Simulation summary

[DFT-PBE] ilmenite-type lithium metaniobate, (0001) facet, 18.9 Å thick: calculated VBM–CBM gap = 3.99 eV [experiment: bulk LiNbO3 (R3c): optical gap 3.7 eV (single crystal)]
[PBE+D3(BJ)] BiSb3S3Te3 [Cm], sheet, 1 monolayer (remark: doubtful): electron affinity χ = 4.60 eV
[DFT-PBEsol] Mg3H2Cl4, (100) film, about 7 Å thick, orientation given in the ordered crystal's axes, with fluorine in place of the outermost chlorine: electron affinity χ = 2.02 eV
[DFT-PBEsol] erbium orthotantalate [I-4m2], (100) facet, 8.0 Å thick: net spin moment = 0.50 Bohr magnetons per atom
[PET-OMat-S (machine-learned potential)] GaAlNAs [R3m], (11-20) facet, 5.3 Å thick: surface energy γ = 0.39 J/m²
[DFT-PBEsol] WMo3 [P2/m]: density of states N(E) averaged over approximately EF ± 0.4 eV = 0.613 states/eV per atom
[DFT-PBEsol] face-centered cubic elemental lithium: density of states N(E) averaged over approximately EF ± 0.4 eV = 0.511 states/eV per atom, directionally averaged bare plasma frequency = 6.625 eV, direction-averaged ρλ = 9.425 10⁻¹⁶ Ω m² [experiment: Li (Im-3m): plasma energy 6.4 eV (Drude fit to optical data)]
[rSCAN] Zn3SSe2 [Cmc21], (100) surface, 17.6 Å film: VBM depth below vacuum = 6.17 eV
[DFT-PBEsol] ZnGeFe4O8 [F-43m]: E_f = -1.31 eV/atom
[DFT-r2SCAN] GeSSe [P2/m], sheet, 4 monolayers (remark: doubtful: so small a gap may close between the k-points): calculated VBM–CBM gap = 0.07 eV
[MACE-MPA-0+D3(BJ) (machine-learned potential)] Li3As [Fm-3m], neutral Li vacancy (next to 4 As and 4 Li), 64-atom cell, Li-rich: formation energy E_f = 0.68 eV
[PBE+D3(BJ)] niobium(IV) sulfide [P63/mmc], sheet, 2 monolayers: cleaving energy = 0.62 J/m²
[MACE-MPA-0 (machine-learned potential)] BaCaH4Ge2O8 [I-4]: average volume per atom = 12.0 A^3/atom
[DFT-PBEsol] PtNi6 [R-3m], palladium at the nickel position (Pd_Ni) (site 3 of 3), dopant: Pd, 4.17% (remark: doubtful: differences from other cells or methods may come from unequal k-meshes, smearings or other settings): net spin magnetic moment per cell = 16.74 Bohr magnetons, largest local spin magnetic moment μ_spin = 0.746 Bohr magnetons
[DFT-PBEsol] disilver selenide [P212121], (100) facet, 9.0 Å thick: electron affinity χ = 4.30 eV
[DFT (LDA)] rock-salt scandium(III) nitride, (110) facet, 11.2 Å thick (remark: doubtful: it includes the strain energy of another functional's geometry): surface energy γ = 3.13 J/m²
[HSEsol] matlockite-type bismuth(III) oxyiodide, sheet, 2 monolayers: VBM depth below vacuum = 6.98 eV
[DFT-PBE] aluminum(III) oxide [R-3], phosphorus at the oxygen position (P_O), site fraction 1/24: substitution energy = 8.67 eV
[DFT-PBE] α-lithium aluminium oxide [R-3m], (11-20) facet, 7.0 Å thick: calculated VBM–CBM gap = 3.25 eV
[DFT (LDA)] InCrO2Cl2 [Pmm2]: largest local spin magnetic moment μ_spin = 3.086 Bohr magnetons
[DFT-PBE] B1 indium mononitride, (110) facet, 8.2 Å thick: WF = 4.56 eV
[DFT-r2SCAN] MgMnO3 [R-3], neutral magnesium vacancy (V_Mg), 40-site supercell, all Δμ = 0 relative to the elemental phases: formation energy E_f = 8.67 eV
[DFT-PBEsol] Al3NPAs [Imm2], neutral nitrogen vacancy (V_N), simulation box of 30 atoms (remark: doubtful: the moment doesn't fit the electron count, so bands are partly filled on this k-mesh): net spin magnetic moment per cell = 0.869 Bohr magnetons, largest local spin magnetic moment μ_spin = 0.030 Bohr magnetons
[AM05] InPb4Te5 [I4/mmm] (remark: doubtful: it includes the strain energy of another functional's geometry): E_f = -0.37 eV/atom
[PET-OMat-S (machine-learned potential)] zinc-blende HfC [F-43m]: average volume per atom = 16.0 A^3/atom
[DFT-PBEsol] TaFe3 [Fm-3m]: average volume per atom = 12.3 A^3/atom
[DFT-PBEsol] Na2Li2TeSe [R3m], Zn substituting for Na (next to 6 Li, 1 Se and 3 Te), 25% Zn: calculated widest DOS gap near the Fermi level EF = 0.996 eV, calculated E_LUMO − E_HOMO = 0.000 eV
[PBE+D3] SrAuSi3 [I4mm], at a (001) biaxial strain of +0.75%, indices referred to the ordered structure's axes: density of states N(E) averaged over approximately EF ± 0.4 eV = 0.266 states/eV per atom
[DFT-PBE] molybdenum, (110) facet, 6.7 Å thick: WF = 4.66 eV [experiment: work function 4.95 eV ((110) face)]
[DFT-r2SCAN] Sc4Au4Sn3Ge [P-43m]: density = 8.806 g/cm³, average nearest-neighbor distance ⟨dNN⟩ = 2.757 angstrom, a-axis lattice constant = 6.410 angstrom, average distance from Sn to its 4 nearest neighbors = 2.795 angstrom, average distance from Ge to its 4 nearest neighbors = 2.718 angstrom
[DFT-r2SCAN] PdNiGe2 [Pmn21], (010) facet, 11.2 Å thick: density of states N(E) averaged over approximately EF ± 0.2 eV = 0.421 states/eV per atom
[DFT-PBEsol] boron nitride [P-6m2], sheet, 4 monolayers: calculated minimum direct energy gap = 4.372 eV [experiment: BN (hexagonal (layered), P63/mmc): smallest direct gap 6.42 eV (film, 300 K, photocurrent excitation spectroscopy)]